## Pd5Ni2Si2Ge2 (P3m1)
DFT (r2SCAN) results
mean atomic volume: 14.8 A^3/atom

## Cu2CdGeTe4 (I-4), -4.5% biaxial strain in the (001) plane
vdW-DF2 results
mean atomic volume: 31.5 A^3/atom

## CdSnBi2 (P4/mmm)
DFT (PBEsol) results
mean atomic volume: 27.4 A^3/atom

## PdNi2In (P4/mmm), biaxial ε_∥ = -1%, (001) plane
CHGNet 0.3.0 (machine-learned potential) results
mean atomic volume: 14.4 A^3/atom

## C5H5Br5 (P21/c), at 2 GPa
r2SCAN+D3(BJ) results
mean atomic volume: 14.6 A^3/atom
lab value: C5H5Br5 (P21/c) at ambient pressure: volume 16.50 Å³/atom (150 K, diffraction)

## Nb2MnCu9 (P4/mmm)
PET-OMat-S (machine-learned potential) results
remark: not the ground state
mean atomic volume: 13.5 A^3/atom

## Ca2N2S (C2/c), at 4 GPa
DFT (LDA) results
mean atomic volume: 15.3 A^3/atom

## SrGaTaO5 (C2/c)
DFT (PBEsol) results
mean atomic volume: 13.6 A^3/atom